First-principles data

Task: estimate the r2SCAN meta-GGA result for GaNTiV [P6$_3$mc].
Answer: maximum local moment m$_{max}$ 0.84 Bohr magnetons, saturation magnetic polarisation J$_s$ 0.00 T, abs(P(E$_F$)) 0.00 % and E(lowest non-FM order) − E(FM) -36 meV per magnetic atom

Q: What does HSE06 hybrid DFT give for O$_8$SrV$_3$ [C2/m] (remark: the magnetic order is undecided)?
A: The maximum local moment m$_{max}$ is 0.77 Bohr magnetons, the saturation magnetic polarisation J$_s$ is 0.07 T and the E(lowest non-FM order) − E(FM) is 0.0 meV per magnetic atom.

Task: estimate the r2SCAN meta-GGA result for Ac$_6$O$_{12}$Os [R$\bar{3}$] (remark: the magnetic order is undecided).
Answer: maximum local moment m$_{max}$ 0.91 Bohr magnetons, saturation magnetic polarisation J$_s$ 0.07 T and E(lowest non-FM order) − E(FM) 0.0 meV per magnetic atom

Task: estimate the HSEsol result for Mo$_{12}$NbO$_{48}$Sc$_7$ [P1] (remark: the magnetic order is undecided).
Answer: maximum local moment m$_{max}$ 0.63 Bohr magnetons and saturation magnetic polarisation J$_s$ 0.02 T

Task: estimate the r2SCAN meta-GGA result for C$_4$HfSc$_5$ [C2/m].
Answer: maximum local moment m$_{max}$ 0.09 Bohr magnetons, saturation magnetic polarisation J$_s$ 0.08 T and abs(P(E$_F$)) 33 %

Task: estimate the r2SCAN meta-GGA result for GdNiGa3Ge [I4/mmm].
Answer: maximum local moment m$_{max}$ 7.09 Bohr magnetons, saturation magnetic polarisation J$_s$ 0.00 T, abs(P(E$_F$)) 0.00 % and E(lowest non-FM order) − E(FM) -10 meV per magnetic atom

Q: What does r2SCAN+D4 give for GeNb$_3$Te$_6$ [Pnma] (remark: the magnetic order is undecided)?
A: The maximum local moment m$_{max}$ is 0.18 Bohr magnetons, the saturation magnetic polarisation J$_s$ is 0.00 T, the abs(P(E$_F$)) is 0.00 % and the E(lowest non-FM order) − E(FM) is -4 meV per magnetic atom.

Q: What does DFT (PBEsol) give for CuAl2-type iron distannide?
A: The maximum local moment m$_{max}$ is 1.73 Bohr magnetons, the saturation magnetic polarisation J$_s$ is 0.00 T, the abs(P(E$_F$)) is 0.00 % and the E(lowest non-FM order) − E(FM) is -42 meV per magnetic atom.
As measured, it has an ordered moment of 1.64 μB (C16 (CuAl2 type), for Fe, 5 K).

Q: What does r2SCAN meta-GGA give for CuFeLiO$_4$ [Imma]?
A: The maximum local moment m$_{max}$ is 2.97 Bohr magnetons, the saturation magnetic polarisation J$_s$ is 0.00 T and the E(lowest non-FM order) − E(FM) is -202 meV per magnetic atom.

Task: estimate the r2SCAN meta-GGA result for Fe$_{15}$P$_{64}$Re [C2] (remark: the magnetic order is undecided).
Answer: maximum local moment m$_{max}$ 0.39 Bohr magnetons, saturation magnetic polarisation J$_s$ 0.00 T and E(lowest non-FM order) − E(FM) -1 meV per magnetic atom

Q: What does r2SCAN meta-GGA give for FePd5 [Cmmm]?
A: The maximum local moment m$_{max}$ is 3.60 Bohr magnetons, the saturation magnetic polarisation J$_s$ is 0.70 T, the abs(P(E$_F$)) is 66 % and the E(lowest non-FM order) − E(FM) is 72 meV per magnetic atom.

Q: What does r2SCAN+U give for Cr$_7$Ho$_8$O$_{32}$Te [I222] (remark: 4f moments left out)?
A: The maximum local moment m$_{max}$ is 1.45 Bohr magnetons, the saturation magnetic polarisation J$_s$ is 0.15 T and the E(lowest non-FM order) − E(FM) is 3 meV per magnetic atom.

Task: estimate the r2SCAN meta-GGA result for C$_{16}$CrLu$_7$Nb$_8$ [P$\bar{1}$] (remark: the magnetic order is undecided).
Answer: maximum local moment m$_{max}$ 2.41 Bohr magnetons, saturation magnetic polarisation J$_s$ 0.00 T, abs(P(E$_F$)) 0.00 % and E(lowest non-FM order) − E(FM) -2 meV per magnetic atom

Q: What does r2SCAN meta-GGA give for GaGeMn [Immm]?
A: The maximum local moment m$_{max}$ is 3.48 Bohr magnetons, the saturation magnetic polarisation J$_s$ is 0.00 T, the abs(P(E$_F$)) is 0.00 % and the E(lowest non-FM order) − E(FM) is -114.4 meV per magnetic atom.
Measurements on GaGeMn (Cu2Sb type, P4/nmm) find an ordered moment of 1.66 μB (for Mn, M(I) site). Measurements on GaGeMn (P4/nmm) find a saturation magnetisation of 0.417 T (293 K).

Task: estimate the r2SCAN meta-GGA result for ferrous dititanate [Cmcm].
Answer: maximum local moment m$_{max}$ 3.40 Bohr magnetons, saturation magnetic polarisation J$_s$ 0.00 T and E(lowest non-FM order) − E(FM) -31 meV per magnetic atom

Q: What does r2SCAN+rVV10 give for CsSe$_8$V$_5$ [C2/m]?
A: The maximum local moment m$_{max}$ is 1.92 Bohr magnetons, the saturation magnetic polarisation J$_s$ is 0.38 T, the abs(P(E$_F$)) is 100 % and the E(lowest non-FM order) − E(FM) is 13 meV per magnetic atom.

Task: estimate the r2SCAN+U result for MgNi$_4$O$_8$ [R3m].
Answer: maximum local moment m$_{max}$ 1.67 Bohr magnetons, saturation magnetic polarisation J$_s$ 0.00 T and E(lowest non-FM order) − E(FM) -6 meV per magnetic atom

Q: What does r2SCAN meta-GGA give for trirutile Cr$_2$O$_6$W?
A: The maximum local moment m$_{max}$ is 2.36 Bohr magnetons, the saturation magnetic polarisation J$_s$ is 0.00 T and the E(lowest non-FM order) − E(FM) is -23 meV per magnetic atom.
Measurements on it find an ordered moment of 2.14 μB (for Cr, 4.2 K).

Task: estimate the r2SCAN meta-GGA result for Cu$_{16}$Fe$_7$Se$_{32}$Sn$_8$Sr [I$\bar{4}$2m].
Answer: maximum local moment m$_{max}$ 3.31 Bohr magnetons, saturation magnetic polarisation J$_s$ 0.00 T and E(lowest non-FM order) − E(FM) -18 meV per magnetic atom

Task: estimate the r2SCAN meta-GGA result for Ba$_2$O$_{18}$Ru$_7$ [P$\bar{1}$].
Answer: maximum local moment m$_{max}$ 1.20 Bohr magnetons and saturation magnetic polarisation J$_s$ 0.00 T

Task: estimate the r2SCAN+U result for F$_{32}$LuNi$_4$Y$_7$ [Cm] (remark: the magnetic order is undecided).
Answer: maximum local moment m$_{max}$ 1.74 Bohr magnetons, saturation magnetic polarisation J$_s$ 0.00 T and E(lowest non-FM order) − E(FM) 0.0 meV per magnetic atom

Task: estimate the HSE06 hybrid DFT result for Fe$_7$Li$_5$O$_{12}$ [C2].
Answer: maximum local moment m$_{max}$ 4.00 Bohr magnetons, saturation magnetic polarisation J$_s$ 0.70 T and E(lowest non-FM order) − E(FM) -40 meV per magnetic atom

Task: estimate the HSE06 hybrid DFT result for Mg4ZnAl3Cr4S16 [P2/m] (remark: the magnetic order is undecided).
Answer: maximum local moment m$_{max}$ 2.83 Bohr magnetons, saturation magnetic polarisation J$_s$ 0.00 T and E(lowest non-FM order) − E(FM) -2 meV per magnetic atom

Task: estimate the r2SCAN meta-GGA result for Co$_3$Ga$_4$Mn [P4/mmm].
Answer: maximum local moment m$_{max}$ 3.19 Bohr magnetons, saturation magnetic polarisation J$_s$ 0.26 T, abs(P(E$_F$)) 18 % and E(lowest non-FM order) − E(FM) 11 meV per magnetic atom

Q: What does r2SCAN+rVV10 give for NbAl31Bi16Sb16 [C2] (remark: the magnetic order is undecided)?
A: The maximum local moment m$_{max}$ is 1.36 Bohr magnetons, the saturation magnetic polarisation J$_s$ is 0.01 T and the E(lowest non-FM order) − E(FM) is 0.0 meV per magnetic atom.

Q: What does HSEsol give for Ba$_8$CrF$_{40}$Rh$_7$ [P$\bar{1}$] (remark: the magnetic order is undecided)?
A: The maximum local moment m$_{max}$ is 2.37 Bohr magnetons and the saturation magnetic polarisation J$_s$ is 0.04 T.

Q: What does r2SCAN meta-GGA give for Chevrel-phase HgMo$_6$Se$_8$ (remark: the magnetic order is undecided)?
A: The maximum local moment m$_{max}$ is 0.16 Bohr magnetons, the saturation magnetic polarisation J$_s$ is 0.06 T and the E(lowest non-FM order) − E(FM) is 2 meV per magnetic atom.

Q: What does r2SCAN+rVV10 give for Mo$_2$O$_8$V [C2/m] (remark: the magnetic order is undecided)?
A: The maximum local moment m$_{max}$ is 0.73 Bohr magnetons, the saturation magnetic polarisation J$_s$ is 0.08 T and the abs(P(E$_F$)) is 100 %.

Q: What does r2SCANh give for MoO$_{32}$V$_8$Y$_7$ [C2] (remark: the magnetic order is undecided)?
A: The maximum local moment m$_{max}$ is 1.10 Bohr magnetons and the saturation magnetic polarisation J$_s$ is 0.02 T.

Q: What does r2SCAN+U give for Ag3V4O12 [P1]?
A: The maximum local moment m$_{max}$ is 0.36 Bohr magnetons, the saturation magnetic polarisation J$_s$ is 0.00 T and the E(lowest non-FM order) − E(FM) is -1 meV per magnetic atom.

Q: What does revTPSS give for Al$_2$B$_6$Fe$_{21}$ [Fm$\bar{3}$m] (remark: the magnetic order is undecided)?
A: The maximum local moment m$_{max}$ is 2.60 Bohr magnetons, the saturation magnetic polarisation J$_s$ is 1.70 T and the abs(P(E$_F$)) is 25 %.

Task: estimate the HSE06 hybrid DFT result for low-temperature orthorhombic La$_2$NiO$_4$.
Answer: maximum local moment m$_{max}$ 1.64 Bohr magnetons, saturation magnetic polarisation J$_s$ 0.00 T and E(lowest non-FM order) − E(FM) -115 meV per magnetic atom
In the lab, it shows an ordered moment of 1.7 μB (for Ni, roughly, by neutron diffraction).